Simulation summary

RbCrI3 (C2/m), (100) surface, 13.6 Å film by HSE12 → maximum local spin moment 3.839 μB
Mg4HfAg5 (P4/mmm), (101) surface, 6.3 Å film by DFT-r2SCAN → DOS near E_F (about ±0.2 eV) 0.509 states/eV per atom
In4GaPSb4 (Cm) by PET-OMat-S+D3(BJ) (machine-learned potential) → enthalpy of formation -0.1 eV per atom
CrRu2Zn (P4/mmm) by DFT-HSE06 → C33 305.2 GPa, C44 128.6 GPa, ν (Hill average) 0.303
SrCuGe (I41md), (110) surface, 7.6 Å film by DFT-PBEsol → surface energy 0.9 J/m^2
PtAu3 (C2/m) by r2SCAN+SOC → DOS near E_F (about ±0.4 eV) 0.291 states/eV per atom
TiCo2Al3 (P4/mmm) by DFT-PBEsol → average volume per atom 13 Å³/atom
NbMoS3Se (Pm), nanosheet, number of layers: 2 by rVV10 → DOS near E_F (about ±0.2 eV) 0.628 states/eV per atom
Y2PtAl (P4/mmm) by BLYP → DOS near E_F (about ±0.4 eV) 0.518 states/eV per atom
HgZn4STe4 (R3m), (11-20) face, 8.5 Å slab by DFT-PBEsol → surface energy 0.2 J/m^2
CdZn3O4 (I-42m), (100) surface, 7.0 Å film by DFT-HSE06 → computed direct band gap 1.642 eV; vs lab value: CdZn3O4 (alloy, P63mc): band gap 2.46 eV (film, near-band-edge luminescence)
MgLa2SiO6 (R-3) by DSH → computed largest energy gap near the Fermi level 6.522 eV, computed HOMO-LUMO gap 6.522 eV
Y2ZrSb3 (I4/mmm), Pb substituting for Sb (next to 2 Y and 4 Zr), 1 in 15 by DFT-HSE06 → DOS near E_F (about ±0.4 eV) 0.296 states/eV per atom
TaNb3Se3S3 (Pm) by PET-OMat-S (machine-learned potential) → G_VRH 38.74 GPa, Young's modulus (Voigt–Reuss–Hill average) 99.27 GPa, highest Gamma-point phonon wavenumber of the calculated cell 381.3 cm^-1, mixing energy relative to Nb4Se3S3 and Ta4Se3S3 in the Pm structure -5.270 meV per atom, ν (Hill average) 0.281, longitudinal acoustic velocity (polycrystalline average) 4.351 km s⁻¹
ZrIr2Pd (P4/mmm), neutral Pd-on-Zr antisite, 32-atom cell by HSEsol → DOS near E_F (about ±0.4 eV) 0.623 states/eV per atom
AlB2-type HfB2 (P6/mmm), substitutional tungsten on the hafnium site, sublattice concentration 1/8 by rev-vdW-DF2 → DOS near E_F (about ±0.4 eV) 0.162 states/eV per atom
Hg4BiS2Cl5 (P2_1) by PBEsol+D3 (remark: doubtful: it includes the strain energy of another functional's geometry) → enthalpy of formation -0.6 eV per atom
Y6ScGaN8 (R-3m), substitutional carbon on the nitrogen site (site 2 of 4), sublattice concentration 1/24 by r2SCAN+rVV10 → computed HOMO-LUMO gap 0.099 eV
AgIn12Bi6 (R-3) by SevenNet-0 (machine-learned potential) (remark: doubtful: it relaxed to a cell whose proportions differ from the given one's by over 8%; without LO-TO splitting) → ω_max(Γ) 92 cm^-1
Li2CdTl (F-43m), (110) face, 9.5 Å slab by DFT-PBEsol → average nearest-neighbor distance 2.845 Å, film thickness (nucleus to nucleus) 7.853 Å, shortest interatomic contact 2.820 Å
EuGa4 (I4/mmm), neutral gallium self-interstitial, 25 atoms per supercell by DFT-PBEsol → spin polarization near E_F 64.07 %, total spin moment per cell 34.56 μB, maximum local spin moment 6.806 μB
Ga4AlP2Sb3 (Cm), Se substituting for P (next to 1 Al and 3 Ga), 1 in 6 by rVV10 (remark: doubtful) → total spin moment per cell 0.376 μB, maximum local spin moment 0.035 μB
Ni6Au2Cu2In5 (P3m1), Fe substituting for Ni (site 2 of 6), 1 in 18 by DFT-r2SCAN → substitutional energy 0.6 eV
MgPt2Ga (P4/mmm), neutral magnesium on the platinum site, 32 atoms per supercell by DFT-r2SCAN → mean radial displacement of the defect's first coordination shell (positive outward) 0.028 Å, largest displacement magnitude among host-lattice atoms 0.090 Å
Ta2VFe (Fm-3m) by DFT-PBEsol → B_0 230 GPa
RbCrSnSe4 (Pm), substitutional gallium on the tin site, sublattice concentration 1/4 by TM → total spin moment per cell 11 μB, maximum local spin moment 2.941 μB
Cd2Zn3STe4 (R3m), (11-20) face, 6.5 Å slab by r2SCAN+rVV10 → surface energy 0.3 J/m^2
MgMo4Ir5 (P4/mmm), (110) face, 7.8 Å slab by DFT (LDA) → WF 4.6 eV
Ba3MoO6 (C2/m) by BEEF-vdW → directionally averaged hole effective mass (harmonic mean) 1.955 m_e
CsKO (C2/m) by DFT-PBEsol → G_VRH 3.46 GPa, Young's modulus (Voigt–Reuss–Hill average) 8.57 GPa, ν (Hill average) 0.240, longitudinal acoustic velocity (polycrystalline average) 1.733 km s⁻¹, transverse elastic wave velocity in the polycrystal 1.014 km s⁻¹
Hf6HgBi2 (P-62m) by DFT-PBEsol → average volume per atom 22 Å³/atom
Ge3Sn2SiN8 (Pm), Al substituting for Sn (site 1 of 2), 1 in 4 by DFT-r2SCAN → total spin moment per cell 1 μB, maximum local spin moment 0.178 μB